[GGA-PBEsol] ZrTi2N3 (space group Immm), (010) surface, 4.4 Å film (remark: doubtful: it includes the strain energy of another functional's geometry): surface formation energy = 1.69 J/m2
[GGA-PBEsol] platinum dibismuthide (space group I4/mmm, #139): N(E) within ~0.4 eV of E_F = 0.392 states/eV per atom
[TPSS] YCo3NiB (space group P6/mmm) (remark: doubtful: it includes the strain energy of another functional's geometry): formation energy per atom = -0.31 eV/atom
[GGA-PBE] CoFe3(0 1 0) slab (space group Cmmm, #65), 7.9 Å film: calculated electronic band gap = 0.00 eV
[GGA-PBEsol] CoFeNi (space group I4mm, #107): N(E) within ~0.2 eV of E_F = 1.133 states/eV per atom, average Fermi velocity = 2.626 10⁵ m/s, spin polarization near the Fermi level = -66.41 %, largest single-site spin moment (m_max) = 2.494 Bohr magnetons
[LDA] GeSi5W3(0 0 1) slab (space group C2, #5), 6.6 Å film (remark: doubtful: it includes the strain energy of another functional's geometry): surface formation energy = 2.36 J/m2
[LDA] rutile hafnium(IV) oxide(1 0 0) slab, 12.0 Å film: calculated E_g (direct) = 3.946 eV; vs measured: bulk HfO2 (phase not stated): smallest direct gap = 5.9 eV
[optB88-vdW] ZrSnTe4 (space group P2/m), sheet, 1 layer (remark: doubtful: the k-mesh, or the interpolation on it, may be too coarse): N(E) within ~0.2 eV of E_F = 0.327 states/eV per atom
[GGA-PBE] CdZn5 (space group P-6m2), In substituting for Zn (site 3 of 3), 1 in 20: N(E) within ~0.4 eV of E_F = 0.321 states/eV per atom
[GGA-PBEsol] AgAu4CuSn6 (space group R3) (remark: doubtful: the cell and its end members may not have kept one structure): ΔE_mix vs. R-3 Au5CuSn6 and R-3 Ag5CuSn6 = -0.322 meV atom⁻¹
[r²SCAN] O4TiV (space group P-421m, #113), neutral interstitial H, 24-atom cell: N(E) within ~0.4 eV of E_F = 0.274 states/eV per atom, spin polarization near the Fermi level = 99.60 %, total magnetization of the cell = 5 Bohr magnetons, largest single-site spin moment (m_max) = 0.986 Bohr magnetons
[GGA-PBEsol] PbSnTa6 (space group Pm-3, #200) (remark: doubtful): N(E) within ~0.4 eV of E_F = 0.896 states/eV per atom
[HSE06@PBE] perovskite barium zirconium trisulfide(0 0 1) slab (space group Pnma, #62), 3.5 Å film: calculated E_g (direct) = 1.902 eV; vs measured: bulk BaZrS3 (distorted perovskite, Pnma): band gap = 1.7 eV (powder, photoluminescence and diffuse reflectance)
[GGA-PBE] In5IrLa (space group P4/mmm, #123), neutral Ir-on-In antisite (11-fold site), 28-atom cell: average displacement of first-nearest-neighbor atoms away from the defect site = -0.140 Å, maximum host-atom displacement = 0.551 Å
[r2SCAN+D3(BJ)] BiSb3Se3Te3 (space group Cm, #8), neutral Bi-on-Se antisite (next to 3 Bi and 3 Sb), 30-atom cell, from the pure elements: formation enthalpy = 1.89 eV
[GGA-PBE] ordered Sc0.8In0.2N(0 0 1) slab (space group I4/m, #87), 6.8 Å film: ⟨d_NN⟩ = 2.209 Å, separation of the film's two opposite outermost atomic planes = 4.590 Å, minimum nearest-neighbour distance = 2.189 Å
[GGA-PBEsol] cobalt monoboride (space group Pnma, #62): lattice parameter a = 5.078 Å, cell parameter along the b axis = 3.049 Å, c lattice constant = 3.884 Å, mass density = 7.702 g/cm^3, ⟨d_NN⟩ = 1.953 Å, minimum nearest-neighbour distance = 1.844 Å; vs measured: a = 5.25, b = 3.042, c = 3.956 Å (powder X-ray diffraction, on the paper's own axes), density = 7.25 g/cm³ (single crystal, 291 K, specific gravity)
[GGA-PBE] ordered Zr0.5Ti0.5O2(0 1 0) slab (space group Pc, #7), 10.0 Å film: EA = 4.24 eV
[r2SCAN+rVV10] W2S3Se (space group Cm), sheet, 5 layers (remark: doubtful: the smearing may have much effect on the result): EA = 5.63 eV
[AM05] C4Si3Ta (space group P3m1, #156), neutral C vacancy defect (site 1 of 4), 32-atom cell, from the pure elements (remark: doubtful: it includes the strain energy of another functional's geometry): formation enthalpy = 0.53 eV
[r²SCAN] dibarium nitride(11-20) slab (space group R-3m, #166), 5.9 Å film: work function = 2.09 eV
[rVV10] orthorhombic palladium disulfide (space group Pbca, #61): N(E) within ~0.4 eV of E_F = 0.196 states/eV per atom
[HSE06@PBE] InGa3Se4 (space group Cm): calculated electronic band gap = 1.22 eV
[PET-OMat-S (machine-learned potential)] HfTiBN (space group R3m), neutral B vacancy, 28-atom cell, from the pure elements: formation enthalpy = 0.21 eV